Simulation summary

| formula | symmetry | system | theory | remark | result | expt. |
|---|---|---|---|---|---|---|
| pyrite-type SnO2 | Pa-3 | - | DFT (PBE) | without LO-TO splitting | highest optical phonon frequency at Γ 609 cm-1 | SnO2 (rutile (cassiterite), P42/mnm): highest zone-centre phonon 773 cm⁻¹ (Raman) |
| zinc-blende BP | F-43m | -1% uniaxial strain along [111] | HSEsol | - | calculated band gap 1.8 eV | unstrained BP (F-43m): band gap 2.0 eV (298 K) |
| tetragonal gallium aluminum antimonide (Ga₄AlSb₅) | I-4 | - | PET-MAD-S 1.6+D3(BJ) (machine-learned potential) | - | elastic tensor component C44 37.10 GPa; Poisson's ratio from the Hill-averaged bulk and shear moduli 0.270; empirical Vickers hardness estimate 4.236 GPa; polycrystalline longitudinal sound velocity 4.091 km/s; vt (polycrystal) 2.296 km/s; Debye temperature from elastic wave velocities 248.9 K | - |
| monoclinic lithium tantalum niobium oxide (Li₂TaNbO₆) | C2 | - | SevenNet-0 (machine-learned potential) | - | ΔHf -2.6 eV atom⁻¹ | - |
| monoclinic InSe | C2/m | - | PET-OMat-S+D3(BJ) (machine-learned potential) | - | VRH shear modulus G 11.93 GPa; E_VRH 31.10 GPa; Poisson's ratio from the Hill-averaged bulk and shear moduli 0.304 | - |
| trigonal CoAg₂Al intermetallic | P3m1 | at 15 GPa | MACE-MPA-0 (machine-learned potential) | - | average volume per atom 14 Å^3/atom | - |
| orthorhombic HgZn₂S₂Se | Imm2 | - | PW91 | - | calculated band gap 0.5 eV | - |
| SnBr2 | Pnma | -2.4% biaxial strain in the (001) plane | HSE06@PBE | - | calculated min. direct gap 3.014 eV | unstrained SnBr2 (Pnma): band gap 3.4 eV |
| gallium nitride | - | - | hybrid DFT (HSE06) | - | calculated min. direct gap 3.044 eV | band gap 3.4 eV (wurtzite, at Γ) |
| Si2CGe | I-42d | +1% biaxial strain in the (001) plane | DFT (PBEsol) | - | average volume per atom 15 Å^3/atom | - |
| trigonal SnSi₄C₅ | P3m1 | under +3.38% shear between [1-100] and [11-20] | DFT (PBE) | - | average nearest-neighbor distance 1.908 Å; shortest C–neighbor distance in the first coordination shell 1.850 Å; maximum first-shell C–neighbour separation r_max 2.067 Å | - |
| orthorhombic copper cadmium vanadium oxide (CuCdVO₄) | Cmcm | - | PBE+U | - | magnetic moment per atom 0.0 μ_B/atom | - |
| monoclinic platinum iridium nickel silicide (Pt₂IrNiSi₄) | Pm | uniaxially strained by +1.5% along [001] | DFT (PBE) | - | cell parameter a 5.446 Å; unit cell dimension b 3.492 Å; c 6.090 Å; volumetric mass density 10.80 g cm⁻³; average nearest-neighbor distance 2.400 Å; shortest Ni–neighbor distance in the first coordination shell 2.377 Å | - |
| monoclinic magnesium zinc aluminum oxide (MgZnAl₄O₈) | Cm | - | PBE+D3 | doubtful | mh* (harmonic average over directions) 5.796 m_0 | - |
| orthorhombic AuCdPb₈ intermetallic | C222 | - | PET-OMat-S (machine-learned potential) | - | average volume per atom 31 Å^3/atom | - |
| trigonal indium scandium nitride (InSc₂N₃) | P-3m1 | lattice fixed to that of YSc₂N₃ | DFT (PBE) | - | calculated min. direct gap 2.041 eV | - |
| InGaSSe | - | 2D slab | BLYP | - | calculated min. direct gap 1.265 eV | - |
| trigonal Ni₆AuCu₂Sn₃ intermetallic | P-3m1 | +2% biaxial strain parallel to (0001) | DFT (PBE) | - | DOS within ~0.4 eV of EF 0.556 states/eV per atom | - |
| δ-WN | P-6m2 | -1% biaxial strain in the (11-20) plane | DFT (PBEsol) | - | εzz (z normal to the (11-20) plane) 0.759 % | - |
| tetragonal gallium aluminum phosphide (Ga₃AlP₄) | P-4m2 | - | PET-MAD-S 1.6 (machine-learned potential) | - | ΔHf -0.6 eV atom⁻¹ | - |
| tetragonal BaCaMn₂Bi₄ intermetallic | P4mm | (100)-plane biaxial strain: +2%, cell clamped out of plane | DFT (PBEsol) | not the ground state | spin polarization ratio near the Fermi energy -19.55 %; maximum local spin moment 3.724 Bohr magnetons; strain energy 5.518 meV/atom; average in-plane stress (tensile positive) 1.595 GPa | - |
| hexagonal CoAg intermetallic | P-6m2 | collinear AFM, moments changing sign from one (0001) plane to the next | revPBE | - | DOS within ~0.4 eV of EF 1.063 states/eV per atom; maximum local spin moment 1.824 Bohr magnetons | - |
| B1 magnesium selenide | - | - | DFT (PBE) | - | average high-frequency dielectric constant 6.617; direction-averaged n(0) 2.572; Δn (ne − no) 0.000 | electronic permittivity 5.95 (rock-salt), refractive index 2.44 (rock salt, at 589 nm) |
| monoclinic niobium tin selenide (NbSnSe₄) | P2/m | lattice fixed to that of NbSnS₄ | DFT (LDA) | - | DOS within ~0.2 eV of EF 0.411 states/eV per atom | - |